1. PoO2 in Fm-3m, no spin: HSE06 calculated VBM–CBM gap 2.60 eV
2. ZnFeO2 in Fdd2, No. 43: r2SCAN+U calculated VBM–CBM gap 0.31 eV
3. Ta2Mo2O11 in P-1, No. 2: HSEsol calculated VBM–CBM gap 3.09 eV
4. ZrNb2Pb in P42/mmc, No. 131: r2SCAN calculated VBM–CBM gap 0.00 eV
5. CdZnTe2 in I-42d, No. 122: G0W0 with spin-orbit coupling calculated VBM–CBM gap 1.83 eV
6. Mg2RuPdIn2 in P42/nnm, No. 134: r2SCAN calculated VBM–CBM gap 0.00 eV
7. HfZr7O12S4 in P21, No. 4: HSE06 calculated VBM–CBM gap 2.05 eV
8. Fe2Si3 in P-4c2: HSE06 calculated VBM–CBM gap 0.70 eV
9. NaScTi15O32 in Pm, No. 6: B3LYP calculated VBM–CBM gap 4.57 eV
10. Pt3HfO8 in P2/m, No. 10: HSE06 calculated VBM–CBM gap 1.59 eV
11. Ba4GaSb3O12 in R-3m, No. 166: r2SCAN+rVV10 calculated VBM–CBM gap 0.00 eV
12. Cs5SnAs2P in Pnma, No. 62: HSE06 calculated VBM–CBM gap 1.42 eV
13. MgBeSiS4 in I-4, No. 82: r2SCAN calculated VBM–CBM gap 3.65 eV
14. BeAl4B7 in P-6m2, No. 187: r2SCAN calculated VBM–CBM gap 0.00 eV
15. zinc-blende HgSe in F-43m: r2SCAN+D4 calculated VBM–CBM gap 0.00 eV; vs lab value: band gap 0.0 eV (zero-gap material)
16. Na4GaAlTa2O10 in Pmc21, No. 26: HSE06 calculated VBM–CBM gap 4.29 eV
17. Pt2TiO6 in C2/m, No. 12: HSE06 calculated VBM–CBM gap 1.86 eV
18. InAl4N5 in P21: HSE06 calculated VBM–CBM gap 4.20 eV; vs lab value: Al0.8In0.2N (alloy, P63mc): band gap 4.24 eV (film, along c, 300 K, spectroscopic ellipsometry)
19. LiGaAl3P3Se2 in Cmc21: r2SCANh calculated VBM–CBM gap 2.83 eV
20. HfTaO3N in P21, No. 4: r2SCANh calculated VBM–CBM gap 4.09 eV; vs lab value: Ta0.5Hf0.5N0.5O1.5 (alloy, P21/c): band gap 2.27 eV (diffuse reflectance)
21. HgCdSi2As4 in I-4, No. 82: HSE06 calculated VBM–CBM gap 0.96 eV
22. SrTi2O5 in Cmcm, No. 63: r2SCAN calculated VBM–CBM gap 2.75 eV
23. HgSeS in P213, No. 198: HSE06 calculated VBM–CBM gap 0.42 eV
24. LiCu2TaTe4 in P-42m: HSE06 calculated VBM–CBM gap 1.65 eV